Al₂BGaN₄ in P3m1, no. 156 / PBEsol / cell parameter a 3.014 Å / c 9.763 Å / density 4.119 g cm⁻³ / average distance from each atom to its closest neighbor 1.772 Å
Ge7SeTe6 in R3, -1.2% biaxial strain in the (0001) plane / r2SCAN / cell parameter a 10.84 Å / c 11.23 Å / density 5.897 g cm⁻³ / average distance from each atom to its closest neighbor 2.726 Å / shortest Se nearest-neighbour distance 2.604 Å / maximum distance from Se to its first-shell neighbors 2.604 Å
AlN in Fm-3m / r2SCAN / cell parameter a 4.034 Å / density 4.148 g cm⁻³ / average distance from each atom to its closest neighbor 2.017 Å / shortest Al nearest-neighbour distance 2.017 Å / maximum distance from Al to its first-shell neighbors 2.017 Å [experiment: a = 4.045 Å (powder); AlN (wurtzite, P63mc): density 3.26 g/cm³ (300 K)]
ordered Zr₀.₇₅Ti₀.₂₅O₂ in I4̄2m, no. 121, (001) biaxial strain, ε = -1% / PBE / cell parameter a 5.019 Å / c 10.63 Å / density 5.574 g cm⁻³ / average distance from each atom to its closest neighbor 1.978 Å / shortest O nearest-neighbour distance 1.854 Å / maximum distance from O to its first-shell neighbors 2.236 Å
Ag3NiB3O7 in P-1 / PBE+U / cell parameter a 3.228 Å / unit-cell parameter b 9.626 Å / c 11.10 Å
Mo₂N₆NbZr₃ in Cm, no. 8, (010) biaxial strain, ε = +1% / r2SCAN / cell parameter a 15.70 Å / unit-cell parameter b 3.088 Å / c 5.770 Å / density 7.628 g cm⁻³ / average distance from each atom to its closest neighbor 2.210 Å / shortest Mo nearest-neighbour distance 2.210 Å
TaNiAl2 in I-4m2 / PBEsol / cell parameter a 3.773 Å / c 8.068 Å / density 8.489 g cm⁻³ / average distance from each atom to its closest neighbor 2.668 Å
HfN₃NbZr in P3m1, no. 156, [0001] axis strained uniaxially by +3% / PBEsol / cell parameter a 3.132 Å / c 7.995 Å / density 9.896 g cm⁻³ / average distance from each atom to its closest neighbor 2.229 Å / shortest N nearest-neighbour distance 2.217 Å / maximum distance from N to its first-shell neighbors 2.298 Å